## BaLu₂S₄ (Pnma)
r²SCAN results
atomic volume: 25 Å³ per atom
experiment: volume = 24.44 Å³/atom (293 K, diffraction)

## chalcopyrite copper aluminum disulfide
the study of doping limits (r²SCAN, against HSE06's band edges) results
EF − EV at the p-type doping limit: -0.28 eV
n-type doping limit below the conduction band minimum: 1.47 eV

## GeAs₂O₇ (C2)
r²SCAN+rVV10 results
calculated band gap: 3.3 eV

## tetragonal lutetium pyrogermanate
HSE06 results
calculated band gap: 5.7 eV

## CrVO3 (R3c)
HSE06 results
site magnetic moment (max.): 2.41 Bohr magnetons
saturation magnetic polarisation Js: 0.00 T
energy of the lowest non-ferromagnetic order relative to the ferromagnetic state: -37 meV per magnetic atom

## OsPt2 (Immm), (101) surface
r²SCAN results
surface energy γ: 1.8 J/m^2

## Mo₃ON (P3̄m1)
r²SCAN results
magnetic moment: 0.0 μB/atom

## AgCr₂Se₄ (R3̄m)
r²SCAN results
density: 5.54 g/cm³
E_compound − E_competing phases: 46 meV/atom
cohesive energy of the solid: 3.46 eV atom⁻¹
DOS at the Fermi level: 0.37 per eV per atom